Measurements on unstrained ZrGeO4 (I41/a) find a volume of 10.41 Å³/atom (diffraction). According to LDA, ZrGeO4 (I41/a) (+1.6% biaxial strain in the (100) plane) has a cell volume per atom of 10.5 Å³ per atom. According to r2SCAN, the Hf-Ni compound Hf₃Ni (P4/mmm, tetragonal) has a cell volume per atom of 18.8 Å³ per atom. At the SCAN+rVV10 level, the lithium rhenium oxide Li₃ReO₄ (I4̄2m, tetragonal) (under 10 GPa pressure) shows a cell volume per atom of 9.2 Å³ per atom. At the HSE06+D3(BJ) level, F (I4/m) (at 2 GPa) shows a cell volume per atom of 14.5 Å³ per atom. At the r2SCAN level, Rb4HClBr2 (P2/m) shows a cell volume per atom of 37.1 Å³ per atom. According to optB88-vdW, the cesium calcium arsenide CsCaAs (P4/nmm, tetragonal) has a cell volume per atom of 36.4 Å³ per atom. At the PBE0 level, InGaP2O8 (C2) shows a cell volume per atom of 15.8 Å³ per atom. According to r2SCAN, SrAgSi (I-4m2) has a cell volume per atom of 25.1 Å³ per atom. At the AM05 level, MgLaYAl (F-43m) shows a cell volume per atom of 26.1 Å³ per atom. According to SevenNet-0 (machine-learned potential), the rhenium boride ReB (Pnma, orthorhombic) has a cell volume per atom of 10.4 Å³ per atom. According to HSE06, vacancy-ordered double perovskite Cs₂SnBr₆ has a cell volume per atom of 38.4 Å³ per atom. At the MACE-MPA-0 (machine-learned potential) level, the yttrium cobalt germanide YCo₂Ge₂ (I4/mmm, tetragonal) (ε_biax = -1.5% in the (001) plane) shows a cell volume per atom of 15.7 Å³ per atom.